{"compound": "Al2AsP", "space_group": "P3m1", "method": "HSE06@PBE", "calculated widest gap in the density of states around EF [eV]": 1.913, "calculated energy separation between the highest filled and lowest empty states [eV]": 1.913}
{"compound": "LaAlO3", "space_group": "Imma", "method": "PBE+D3(BJ)", "calculated widest gap in the density of states around EF [eV]": 3.718, "calculated energy separation between the highest filled and lowest empty states [eV]": 3.718, "experiment": "LaAlO3 (R-3c): band gap = 5.6 eV (single crystal, optical measurement)"}
{"compound": "orthorhombic ordered Mg0.5Zn0.5O", "space_group": "Ama2, #40", "system": "In on the Zn site (site 1 of 2), 1 in 8", "method": "DFT (PBE)", "calculated widest gap in the density of states around EF [eV]": 1.531, "calculated energy separation between the highest filled and lowest empty states [eV]": 0.000, "experiment": "Mg0.5Zn0.5O (alloy, P63mc): band gap = 4.5 eV (film)"}
{"compound": "chalcopyrite CdSnP2", "space_group": "I-42d", "system": "Bi substituting for Sn, 1 in 8", "method": "r2SCAN0", "remark": "doubtful: the run may have ended in a false, metastable or unconverged electronic or spin state", "calculated widest gap in the density of states around EF [eV]": 0.308, "calculated energy separation between the highest filled and lowest empty states [eV]": 0.000, "net spin magnetization integrated over the cell [μB]": 0.500, "maximum site-projected spin moment [μB]": 0.059, "experiment": "undoped CdSnP2 (chalcopyrite, I-42d): band gap = 1.17 eV (direct, lowest interband transition A)"}
{"compound": "cubic ordered Sn0.25Si0.75C", "space_group": "P-43m, #215", "method": "HSEsol", "calculated widest gap in the density of states around EF [eV]": 2.449, "calculated energy separation between the highest filled and lowest empty states [eV]": 2.449}
{"compound": "tetragonal NaLiAsPN4", "space_group": "I-4, #82", "system": "neutral O interstitial, 32-atom cell", "method": "HSE06@PBE", "calculated widest gap in the density of states around EF [eV]": 4.349, "calculated energy separation between the highest filled and lowest empty states [eV]": 4.349}
{"compound": "tetragonal ZnS (zinc monosulfide)", "space_group": "I-4m2, #119", "system": "under -1% of biaxial strain in the (001) plane", "method": "MS2", "calculated widest gap in the density of states around EF [eV]": 2.501, "calculated energy separation between the highest filled and lowest empty states [eV]": 2.501, "experiment": "unstrained ZnS (β, F-43m): band gap = 3.66 eV"}
{"compound": "rhombohedral Li8HfO6", "space_group": "R-3, #148", "method": "HSE06@PBE", "calculated widest gap in the density of states around EF [eV]": 7.359, "calculated energy separation between the highest filled and lowest empty states [eV]": 7.359}
{"compound": "trigonal WMo3Se2Te6", "space_group": "P3m1, #156", "system": "neutral Se-on-Te antisite defect (site 5 of 6), 36-atom cell", "method": "PBE0@PBE", "calculated widest gap in the density of states around EF [eV]": 1.601, "calculated energy separation between the highest filled and lowest empty states [eV]": 1.601}
{"compound": "orthorhombic ordered Si0.5Ge0.4Sn0.1", "space_group": "Imm2, #44", "system": "C on the Ge site (next to 4 Ge), 1 in 20", "method": "DFT (r2SCAN)", "calculated widest gap in the density of states around EF [eV]": 0.278, "calculated energy separation between the highest filled and lowest empty states [eV]": 0.278}
{"compound": "tetragonal ordered Ga0.2Al0.8P", "space_group": "I-4, #82", "method": "DFT-LDA", "calculated widest gap in the density of states around EF [eV]": 1.439, "calculated energy separation between the highest filled and lowest empty states [eV]": 1.439}
{"compound": "MoS2 (moly disulfide)", "system": "W on the Mo site in a sheet, 1 in 12", "method": "DFT (PBE)", "calculated widest gap in the density of states around EF [eV]": 1.661, "calculated energy separation between the highest filled and lowest empty states [eV]": 1.661}
{"compound": "tetragonal Si (elemental silicon)", "space_group": "I4_1/amd, #141", "system": "neutral Si interstitial, under +1% of biaxial strain in the (001) plane, 32-atom cell", "method": "GFN1-xTB (tight binding)", "calculated widest gap in the density of states around EF [eV]": 0.488, "calculated energy separation between the highest filled and lowest empty states [eV]": 0.000, "experiment": "undoped Si (phase not stated): band gap = 1.12 eV (indirect, intrinsic)"}
{"compound": "trigonal CdZnSSe", "space_group": "P3m1, #156", "system": "In on the Zn site (site 3 of 3), 1 in 9", "method": "DFT (PBE)", "remark": "doubtful: the moment doesn't fit the electron count, so bands are partly filled on this k-mesh", "calculated widest gap in the density of states around EF [eV]": 0.282, "calculated energy separation between the highest filled and lowest empty states [eV]": 0.000, "experiment": "Cd0.5Zn0.5S0.5Se0.5 (wurtzite, P63mc): band gap = 2.45 eV (film, 300 K, optical transmission)"}
{"compound": "trigonal Mg2ZnO3", "space_group": "P-3m1, #164", "system": "neutral H interstitial, under +3% of biaxial strain in the (0001) plane ({111} on the underlying cubic axes), 24-atom cell", "method": "DFT (PBE)", "calculated widest gap in the density of states around EF [eV]": 2.494, "calculated energy separation between the highest filled and lowest empty states [eV]": 0.000}
{"compound": "H2CdO2", "space_group": "P-3m1", "system": "neutral Li interstitial, 30-atom cell", "method": "PBE+D3", "calculated widest gap in the density of states around EF [eV]": 1.685, "calculated energy separation between the highest filled and lowest empty states [eV]": 0.000, "experiment": "H2CdO2 (P-3m1): band gap = 4.45 eV (nanostructure, 40 nm, optical absorption)"}